## LaNiSi (100) surface in I41md, 6.3 Å film
r2SCAN results
work function: 3.4 eV

## Au3Cu (111) surface in Pm-3m, 6.9 Å film
EAM (force field) results
surface energy: 1.3 J/m2

## stishovite (SiO2), H(i)^{×}, 48-atom cell, Si-rich
PBEsol results
remark: doubtful: it includes the strain energy of another functional's geometry
defect formation energy: 4.9 eV

## α-SnSe in Pnma, 2D form, 2 layers
r2SCAN results
calculated band gap: 1.2 eV
experiment: SnSe (alpha phase monolayer, staggered black-phosphorus type, Pnma): band gap = 2.12 eV (monolayer, film, 4.2 K, scanning tunneling spectroscopy)

## ordered Sn0.75Ge0.25S1.5Se0.5 in P1
r2SCAN results
density: 3.745 g/cm³
mean distance to the nearest neighbour: 2.355 Å
lattice constant a: 6.379 Å
lattice constant b: 6.481 Å
lattice constant c: 8.447 Å
mean distance from Sn to its 4 nearest neighbours: 2.447 Å

## ordered AlSb0.5As0.5 in P-4m2, Ge(As), 1 in 8
PBEsol results
lattice constant a: 4.186 Å
lattice constant c: 5.947 Å
mean distance from the doped site to its 4 nearest neighbours: 2.474 Å
change in volume per atom: 0.139 %

## ScCuSi (10-10) surface in P-62m, 5.5 Å film
PW91 results
density of states within about 0.2 eV of the Fermi level: 0.464 states/eV per atom

## Heusler TiCo2Mn (110) surface in Fm-3m, 4.1 Å film
PBE results
remark: doubtful
net moment: 1.1 μB/atom

## Ga2AlP2As in P3m1, V(As)^{×}, 24-atom cell, from the pure elements
PET-OMAD-S+D3(BJ) (machine-learned potential) results
defect formation energy: 3.0 eV

## LiAlW2O8 in P2
PBE results
volume: 11 Å³/atom

## trigonal Te (0001) surface in P3121, 6.0 Å film
WC results
remark: doubtful: it includes the strain energy of another functional's geometry
surface energy: 0.3 J/m2

## Y2Sc2InN5 in Cm, neutral Y vacancy (site 2 of 2), 30-atom cell
PBEsol results
mean outward shift of the defect site's first shell of neighbours: 0.140 Å
largest shift of a host atom: 0.208 Å

## CaZn3O4 in Amm2, N substituting for O (next to 2 Ca and 2 Zn), 25% N
r2SCAN results
remark: doubtful
largest spin moment on one atom: 0.589 μB

## InBr3 in C2/m, 2D form, 1 layer
PBEsol+D3 results
remark: doubtful: it includes the strain energy of another functional's geometry
cleavage energy: 0.2 J/m2

## Ga2TeS in R3m, sheet, 2 layers
PBEsol+D3 results
remark: doubtful
electron affinity: 5.0 eV

## ordered Mg0.5Zn0.5Te (100) surface in Pmn21, 4.5 Å film
PBE results
surface energy: 0.2 J/m2